First-principles data

Within HSE06, NaScSi2O6 (C2/c) is found to have a calculated min. direct gap of 7.25 eV.
Within HSE06, alpha′-Ga₂S₃ (#9) is found to have a calculated min. direct gap of 2.95 eV and a calculated band gap with SOC of 2.94 eV. Experimentally, it has a band gap of 3.2 eV.
cubic CsSnCl₃ was studied in HSE06, where its calculated min. direct gap equals 1.14 eV. Measurements on CsSnCl3 (Pm-3m) find an optical gap of 2.83 eV (at room temperature, by diffuse reflectance, on a powder).
Na3CoF6 (P21/c) was studied in HSE06, where its calculated min. direct gap equals 5.43 eV.
Y4Ga2O9 (P21/c) was studied in HSE06, where its calculated min. direct gap equals 5.33 eV.
Within r²SCAN+U, Ca₂TaMoO₆ (#11) is found to have a calculated min. direct gap of 2.44 eV.
Within HSE06, Ca3MgTe4 (Cmmm) is found to have a calculated min. direct gap of 2.45 eV and a calculated band gap with SOC of 1.92 eV.
CuAlGeTe₄ (#82) was studied in r²SCANh, where its calculated min. direct gap equals 1.43 eV and its volumetric mass density equals 5.39 g/cm^3.
CsNa₂Sb (#59) was studied in HSE06, where its calculated min. direct gap equals 1.02 eV and its calculated band gap with SOC equals 0.92 eV.
CaCN₂ (#166) was studied in HSE06, where its calculated min. direct gap equals 5.64 eV.
Within HSE06, Ag2CdBr4 (I-42m) is found to have a calculated min. direct gap of 2.84 eV.
Within HSE06, SrCa(O₂)₂ (#12) is found to have a calculated min. direct gap of 4.87 eV.
Within HSE06, GeSi7 (P1) is found to have a calculated min. direct gap of 1.43 eV.
Within HSE06, MgHgSi₂P₄ (#82) is found to have a calculated min. direct gap of 2.22 eV and a calculated band gap with SOC of 2.19 eV.
Within r²SCANh, double perovskite Ba₂CoReO₆ is found to have a calculated min. direct gap of 1.20 eV, a volumetric mass density of 7.79 g/cm^3 and an energy above the lowest-energy combination of other phases of -25 meV per atom.
Within HSE06, Sr₆N₃HBr₂ (#164) is found to have a calculated min. direct gap of 2.91 eV.